Calculated properties

Crystal; Symmetry; Case; Functional; Remark; Result; measured
Zr₂SiGe; Pmn2₁, #31; -; PET-MAD-S 1.6 (machine-learned potential); -; "transverse speed of sound in a polycrystal 3.469 km/s; elastic Debye temperature 434.9 K"; -
LaY2AlN; P4/mmm; -; PET-OMAD-S (machine-learned potential); doubtful: the cell and its end members may not have kept one structure; energy of mixing from La3AlN and Y3AlN in the Pm-3m structure 68.42 meV/atom; -
ZrCu₅Ga; P4/mmm, #123; -; PBEsol; -; density of states within about 0.2 eV of the Fermi level 0.410 states/eV per atom; -
NbTeSe₄; C2/c, #15; -; r2SCAN+D3(BJ); -; "density 5.908 g/cm³; mean distance to the nearest neighbour 2.619 Å; lattice constant a 12.11 Å; lattice constant b 7.764 Å; lattice constant c 6.415 Å; β of the conventional cell 91.43 °"; -
Zn₂ScGa₃O₈; R3̄m, #166; -; HSE06; -; calculated band gap 4.40 eV; -
MoPd₂Ir; Cmcm, #63; -; optB86b-vdW; -; volume 14.8 Å³/atom; -
BaAgZn2Ga; Imm2; at 4 GPa; PBEsol; -; density of states within about 0.2 eV of the Fermi level 0.481 states/eV per atom; -
Zr₂CoNi; P2₁/m, #11; -1% (001) biaxial strain; r2SCAN+rVV10; -; "density of states within about 0.2 eV of the Fermi level 0.811 states/eV per atom; energy relative to the unstrained cell 1.665 meV/atom; mean in-plane stress, positive in tension -1.620 GPa"; -
ferroelectric orthorhombic hafnia; -; -2% [010] uniaxial strain; vdW-DF; -; volume 11.6 Å³/atom; unstrained HfO2 (P21/c): volume = 11.53 Å³/atom (diffraction)
Ba₃SrBr₄I₄; I4mm, #107; -; TPSS; doubtful: it includes the strain energy of another functional's geometry; energy of formation -2.15 eV/atom; -
TiZrGe; I4/mmm, #139; with the lattice vectors of TiVGe; HSE12+SOC; -; density of states within about 0.2 eV of the Fermi level 0.339 states/eV per atom; -
CdZnSeTe; I212121; at 8 GPa; r2SCAN+SOC; -; volume 25.3 Å³/atom; -
In₃Te₄; R3̄m, #166; +1% (0001) biaxial strain; SCAN+rVV10; -; volume 31.1 Å³/atom; -
MgHg₃ZnTe₅; R3m, #160; +2.4% [112̄0] uniaxial strain, lateral dimensions fixed; HSE06; -; calculated smallest direct gap 0.439 eV; -
Nb₃Te₂; I4/mmm, #139; -2% (001) biaxial strain; r2SCAN+D3(BJ); -; lowest optical phonon at the zone centre (negative if imaginary) 55.76 cm⁻¹; -
ZrTiCSe; P-6m2; -; PBEsol; -; "elastic constant C33 322.5 GPa; elastic constant C44 145.6 GPa; Poisson's ratio (Hill average) 0.216; longitudinal speed of sound in a polycrystal 7.059 km/s; transverse speed of sound in a polycrystal 4.250 km/s; elastic Debye temperature 573.8 K"; -